Task: estimate the Boltzmann equation in the hybrid HSE06 result for hexagonal gadolinium indate (remark: without scattering by spins).
Answer: lattice thermal conductivity anisotropy ratio κ_max/κ_min at 300 K (BTE, HSE06) 1.12, lattice thermal conductivity along the least conductive direction at 300 K (BTE, HSE06) 10.79 W/m-K and directionally averaged HSE06 κ_L at 300 K 11.2 W/m-K

Q: What does Boltzmann equation in the hybrid HSE06 give for MgNi4O8 in R-3m, No. 166 (remark: without scattering by spins)?
A: The lattice thermal conductivity anisotropy ratio κ_max/κ_min at 300 K (BTE, HSE06) is 4.96, the lattice thermal conductivity along the least conductive direction at 300 K (BTE, HSE06) is 8.44 W/m-K and the directionally averaged HSE06 κ_L at 300 K is 30.7 W/m-K.

Q: What does Boltzmann equation in the hybrid HSE06 give for Ca2MnTiO6 in P21/c, No. 14 (remark: without scattering by spins)?
A: The lattice thermal conductivity anisotropy ratio κ_max/κ_min at 300 K (BTE, HSE06) is 1.09, the lattice thermal conductivity along the least conductive direction at 300 K (BTE, HSE06) is 6.26 W/m-K and the directionally averaged HSE06 κ_L at 300 K is 6.5 W/m-K.

Q: What does Boltzmann equation in the hybrid HSE06 give for AgIn2SbTe2 in I-4m2, No. 119?
A: The lattice thermal conductivity anisotropy ratio κ_max/κ_min at 300 K (BTE, HSE06) is 1.68, the lattice thermal conductivity along the least conductive direction at 300 K (BTE, HSE06) is 2.14 W/m-K, the avg. phonon linewidth/frequency (300 K, BTE, HSE06) is 2.98 % and the directionally averaged HSE06 κ_L at 300 K is 3.11 W/m-K.

Q: What does Boltzmann equation in the hybrid HSE06 give for GdS2 (gadolinium disulfide) in P21/c, No. 14 (remark: without scattering by spins)?
A: The lattice thermal conductivity anisotropy ratio κ_max/κ_min at 300 K (BTE, HSE06) is 1.15, the lattice thermal conductivity along the least conductive direction at 300 K (BTE, HSE06) is 2.50 W/m-K and the direction-averaged lattice thermal conductivity κ_lat at 300 K from the HSE06 phonon BTE is 2.75 W/m-K.

Q: What does Boltzmann equation in the hybrid HSE06 give for GdAlO3 perovskite in Pnma (remark: without scattering by spins)?
A: The lattice thermal conductivity anisotropy ratio κ_max/κ_min at 300 K (BTE, HSE06) is 1.28, the HSE06 lattice thermal conductivity along the least conductive direction at 300 K is 8.58 W/m-K and the direction-averaged lattice thermal conductivity κ_lat at 300 K from the HSE06 phonon BTE is 9.95 W/m-K.

Q: What does Boltzmann equation in the hybrid HSE06 give for M-gadolinium orthoniobate (remark: without scattering by spins)?
A: The lattice thermal conductivity anisotropy ratio κ_max/κ_min at 300 K (BTE, HSE06) is 1.36, the lattice thermal conductivity along the least conductive direction at 300 K (BTE, HSE06) is 3.51 W/m-K, the direction-averaged lattice thermal conductivity κ_lat at 300 K from the HSE06 phonon BTE is 4.24 W/m-K and the average lattice thermal conductivity at 300 K for a grain size of 50 nm (HSE06) is 2.9 W/m-K.

Q: What does Boltzmann equation in the hybrid HSE06 give for ordered ZnTe0.75S0.25 in P-43m, No. 215?
A: The lattice thermal conductivity anisotropy ratio κ_max/κ_min at 300 K (BTE, HSE06) is 1.00, the lattice thermal conductivity along the least conductive direction at 300 K (BTE, HSE06) is 10.11 W/m-K, the mean relative phonon linewidth at 300 K (HSE06) is 1.7 % and the direction-averaged lattice thermal conductivity κ_lat at 300 K from the HSE06 phonon BTE is 10.11 W/m-K.

Task: estimate the Boltzmann equation in the hybrid HSE06 result for MnNb2O6 in Pbcn (remark: without scattering by spins).
Answer: lattice thermal conductivity anisotropy ratio κ_max/κ_min at 300 K (BTE, HSE06) 1.68, HSE06 lattice thermal conductivity along the least conductive direction at 300 K 3.66 W/m-K and direction-averaged lattice thermal conductivity κ_lat at 300 K from the HSE06 phonon BTE 4.53 W/m-K

Q: What does Boltzmann equation in the hybrid HSE06 give for hafnon (hafnium(IV) silicate)?
A: The lattice thermal conductivity anisotropy ratio κ_max/κ_min at 300 K (BTE, HSE06) is 1.18, the lattice thermal conductivity along the least conductive direction at 300 K (BTE, HSE06) is 18.85 W/m-K, the mean relative phonon linewidth at 300 K (HSE06) is 1.0 % and the direction-averaged lattice thermal conductivity κ_lat at 300 K from the HSE06 phonon BTE is 19.97 W/m-K.
Experiment gives it a thermal conductivity of 13.3 W/(m K) (polycrystal, 97.6% dense, 303 K, laser flash and hot disk).

Q: What does Boltzmann equation in the hybrid HSE06 give for ZnMnF6 in R-3, No. 148 (remark: without scattering by spins)?
A: The lattice thermal conductivity anisotropy ratio κ_max/κ_min at 300 K (BTE, HSE06) is 1.33, the lattice thermal conductivity along the least conductive direction at 300 K (BTE, HSE06) is 2.97 W/m-K and the directionally averaged HSE06 κ_L at 300 K is 3.3 W/m-K.

Q: What does Boltzmann equation in the hybrid HSE06 give for SnV3O8 in P1, No. 1 (remark: without scattering by spins)?
A: The lattice thermal conductivity anisotropy ratio κ_max/κ_min at 300 K (BTE, HSE06) is 1.51, the lattice thermal conductivity along the least conductive direction at 300 K (BTE, HSE06) is 7.00 W/m-K and the direction-averaged lattice thermal conductivity κ_lat at 300 K from the HSE06 phonon BTE is 9.19 W/m-K.

Task: estimate the Boltzmann equation in the hybrid HSE06 result for 3R-AgScO2.
Answer: lattice thermal conductivity anisotropy ratio κ_max/κ_min at 300 K (BTE, HSE06) 1.47, lattice thermal conductivity along the least conductive direction at 300 K (BTE, HSE06) 21.70 W/m-K, mean relative phonon linewidth at 300 K (HSE06) 2.0 % and direction-averaged lattice thermal conductivity κ_lat at 300 K from the HSE06 phonon BTE 25.12 W/m-K

Q: What does Boltzmann equation in the hybrid HSE06 give for Mn4Nb2O9 in P-3c1 (remark: without scattering by spins)?
A: The lattice thermal conductivity anisotropy ratio κ_max/κ_min at 300 K (BTE, HSE06) is 1.25, the lattice thermal conductivity along the least conductive direction at 300 K (BTE, HSE06) is 3.51 W/m-K, the direction-averaged lattice thermal conductivity κ_lat at 300 K from the HSE06 phonon BTE is 3.80 W/m-K and the average lattice thermal conductivity at 300 K for a grain size of 50 nm (HSE06) is 2.6 W/m-K.

Task: estimate the Boltzmann equation in the hybrid HSE06 result for CrTiSbO6 in P42nm, No. 102 (remark: without scattering by spins).
Answer: lattice thermal conductivity anisotropy ratio κ_max/κ_min at 300 K (BTE, HSE06) 1.11, lattice thermal conductivity along the least conductive direction at 300 K (BTE, HSE06) 19.64 W/m-K and directionally averaged HSE06 κ_L at 300 K 20.38 W/m-K

Task: estimate the Boltzmann equation in the hybrid HSE06 result for CrVMoO7 in P-1 (remark: without scattering by spins).
Answer: lattice thermal conductivity anisotropy ratio κ_max/κ_min at 300 K (BTE, HSE06) 1.52, lattice thermal conductivity along the least conductive direction at 300 K (BTE, HSE06) 2.92 W/m-K and directionally averaged HSE06 κ_L at 300 K 3.55 W/m-K